First-principles data

Task: estimate the HSEsol result for the (100) surface of Mg₅Zn₄ in I4/mmm (film 13.1 angstroms in thickness).
Answer: work function Φ 3.7 eV

Experimentally, MgTe (F-43m) has a band gap of 3.5 eV (quoted in the Experimental column of Table 1).
Task: estimate the HSE06 hybrid DFT result for MgTe in F-43m.
Answer: calculated maximum bandgap in the neighbourhood of the Fermi energy 3.304 eV and calculated gap between the highest occupied and lowest unoccupied levels 3.304 eV

Q: What does HSE06 hybrid DFT give for Cd₂Gd in P6/mmm?
A: The density of states N(E) averaged over approximately E_F ± 0.4 eV is 0.531 states/eV per atom, the spin polarization near the Fermi level is 18.49 % and the maximum spin magnetic moment on a single atom is 7.425 μB.

Q: What does rVV10 give for Bi substituting for Te (site 1 of 2) in TiTe2 in P63mc (1 in 16)?
A: The density of states N(E) averaged over approximately E_F ± 0.4 eV is 0.586 states/eV per atom.

Task: estimate the r2SCAN meta-GGA result for a substitutional ruthenium impurity at the zirconium site (Ru_Zr) (6-fold site) in hexagonal OZr (substitution level 1/18).
Answer: density of states N(E) averaged over approximately E_F ± 0.4 eV 0.204 states/eV per atom

Task: estimate the HSE06 hybrid DFT result for the (11-20) surface of GeHgS in P3m1 (film 7.1 angstroms in thickness).
Answer: electron affinity (EA) 4.0 eV

Task: estimate the r2SCAN meta-GGA result for the (100) surface of Hg₅SeTe₄ in I-4 (film 10.2 angstroms in thickness).
Answer: calculated VBM–CBM gap 1.5 eV

Q: What does r²SCAN+rVV10 give for the (110) surface of BPdPt₂ in Cmcm (film 9.7 angstroms in thickness) (remark: doubtful: it includes the strain energy of another functional's geometry)?
A: The surface formation energy is 2.1 J/m^2.

Task: estimate the r2SCAN meta-GGA result for Co₃Rh₃Ru₂ in P2/m.
Answer: average volume per atom 13 Å³/atom

Task: estimate the PET-OMat-S (machine-learned potential) result for RbSe₃ in P-1.
Answer: compression modulus 8 GPa

Task: estimate the DFT-LDA result for neutral oxygen at an interstitial site (Oᵢ) in AlAs₂Ga₇Sb₆ in Cm (32-atom cell, chemical potentials of the pure elements) (remark: doubtful: it includes the strain energy of another functional's geometry).
Answer: defect formation energy -2.5 eV

Q: What does r²SCAN+rVV10 give for a substitutional bismuth impurity at the selenium site (Bi_Se) in NbS₇SeW₃ in P3m1 (substitution level 1/4) (remark: doubtful: it includes the strain energy of another functional's geometry)?
A: The substitutional energy is 1.0 eV.